Computed values

PBEsol predicts that a (100) film of InAg3Ba (thickness ≈ 8 Å, Cu substituted for the outermost Ag) has a workfunction of 3.4 eV.
r2SCAN+D3(BJ) gives a sheet of Sb2SeTe2 (P-1) (thickness of 2 layers) a cleaving energy of 0.3 J/m^2.
r2SCAN predicts that a substitutional Hf impurity at the Ti site (14-fold site) in Sn7Ti10 (P-31m) (1 out of 20) has an energy of substitution of 0.1 eV.
r2SCAN+rVV10 predicts that a substitutional Nb impurity at the Sb site (site 3 of 3) in hexagonal Sb2Te (1 out of 24) has a density of electronic states g(E) within roughly 0.4 eV on either side of the Fermi level of 0.309 states/eV per atom.
PET-OMat-S (machine-learned potential) predicts that SnAlBaH(11-20) surface (P3m1) (11.4 Å thick film) has a γ_surf of 0.7 J/m^2.
r2SCAN predicts that Y6AsBi5 (C2/m) has a ΔEf of -1.2 eV/atom.
r2SCAN predicts that VRh2Ga (P4/mmm) has a density of electronic states g(E) within roughly 0.4 eV on either side of the Fermi level of 0.641 states/eV per atom.
HSE06 predicts that a (110) film of Ru2CoCuAl4 (about 8 Å thick, with Ni for the outermost Al) has a total magnetic moment per atom of 0.7 μB per atom.
HSE12s predicts that YCoGa (P-62m) has a calculated band gap of 0.0 eV.
MVS gives CsCdBr3 (P63/mmc) a calculated largest energy gap near the Fermi level of 4.334 eV and a calculated electronic gap between occupied and empty levels of 4.334 eV. In experiments on it, the optical gap is 4.1 eV (experimental value quoted from earlier work).
MS1 predicts that neutral antisite Al on the Nb sublattice in AlMo4Nb2Ti (R-3m) (calculated in a cell of 32 atoms) has a density of electronic states g(E) within roughly 0.4 eV on either side of the Fermi level of 0.921 states/eV per atom.
PBEsol gives Sr2Ba2O3 (Cmm2) a ΔEf of -2.2 eV/atom.
RS-DDH predicts that Al2Ga5Sb7 (I-4m2) has a calculated largest energy gap near the Fermi level of 0.764 eV and a calculated electronic gap between occupied and empty levels of 0.764 eV.
HSE06 gives the (010) surface of InGa3PAs3 (P1) (4.0 Å film) an ionization energy of 5.7 eV.
r2SCAN gives a substitutional Mo impurity at the Nb site in NbScAs (P4/nmm) (1 out of 8) a density of electronic states g(E) within roughly 0.4 eV on either side of the Fermi level of 0.574 states/eV per atom.
SOGGA11 gives a neutral Cd interstitial in H8CdCuO4Cl4 (P-1) (36-atom cell) a net spin magnetisation per cell of 0.000 Bohr magnetons and a largest atomic spin magnetic moment of 0.000 Bohr magnetons.
AM05 gives Au2NaK2CsAs2 (Pm) (remark: doubtful: it includes the strain energy of another functional's geometry) a ΔEf of -0.5 eV/atom.
MS-PBEl gives 4H-Ag(10-11) surface (P6_3/mmc) (4.2 Å thick film) (remark: doubtful: it includes the strain energy of another functional's geometry) a γ_surf of 0.9 J/m^2. Measurements on Ag (Fm-3m) find a mean surface energy of 1.14 J/m².
LDA predicts that SrPtSi (P4/nmm) has a density of electronic states g(E) within roughly 0.4 eV on either side of the Fermi level of 0.602 states/eV per atom.
HSE06 predicts that Ge2Si (C2) has a calculated band gap of 1.3 eV.
PBEsol gives a neutral vacancy on the Ti sublattice (site 2 of 3) in Pt4Ti3ZrSi4 (Pm) (24-atom supercell, referenced to the pure elements) an energy of formation of 3.3 eV.
PBEsol predicts that AlGa2NiRu2TiHf2 (Pm) has an optical reflectivity at a wavelength of 589 nm of 54.85 %, an index of refraction n for 589 nm light of 3.719, an extinction coefficient at 589 nm of 3.268, an index of refraction n for 193 nm light of 1.216 and an extinction coefficient at 193 nm of 2.191.
r2SCAN gives a neutral vacancy on the Hf sublattice in W2ZrHfC4 (C2/m) (calculated in a cell of 32 atoms) a density of electronic states g(E) within roughly 0.4 eV on either side of the Fermi level of 0.197 states/eV per atom.
HSE06 predicts that SnSe3(100) surface (P2_1/m) (16.8 Å thick film) has an EA of 4.6 eV.
r2SCAN+D3(BJ)-ATM gives Y substituting for Ru in RuO2 (Pa-3) (1 in 8) an energy of substitution of -5.3 eV.
HISS predicts that AlAgCo2 (P-6m2) has a total magnetic moment per atom of 1.0 μB per atom.
LDA gives a substitutional Mn impurity at the Nb site in Mo2W3NbC3 (P3m1) (1 out of 4) (remark: doubtful: it includes the strain energy of another functional's geometry) an energy of substitution of 1.2 eV.
PBEsol gives Nb2MoCu (P4/mmm) a density of electronic states g(E) within roughly 0.4 eV on either side of the Fermi level of 0.748 states/eV per atom.
HSE06 predicts that Ru2BaGe2(100) surface (Fddd) (7.9 Å thick film) (remark: doubtful: it includes the strain energy of another functional's geometry) has a γ_surf of 1.4 J/m^2.
PBEsol predicts that Al3NiCoRh (P3m1) has a density of electronic states g(E) within roughly 0.4 eV on either side of the Fermi level of 0.550 states/eV per atom, a spin polarization near EF of 1.42 % and a largest atomic spin magnetic moment of 0.389 Bohr magnetons.
PET-MAD-S 1.6+D3(BJ) (machine-learned potential) predicts that Zn4TeSe3 (R-3m) has a V/N of 24 Å^3/atom.
r2SCAN predicts that a substitutional Hf impurity at the Zr site in WC-type ZrTe (1 out of 18) has an energy of substitution of 0.6 eV.